Task: estimate the DFT-r2SCAN result for MnLiAs (#189).
Answer: maximum local moment m_max 4.27 Bohr magnetons and absolute spin polarisation at the Fermi level 47 %
Experimentally, MnLiAs (tetragonal, antiferromagnetic, P4/nmm) has an ordered moment of 3.72 μB (for Mn, 1.6 K, neutron powder diffraction).

Task: estimate the r2SCAN+U result for NiMg6O8 (#225).
Answer: net spin moment 0.00 μ_B/atom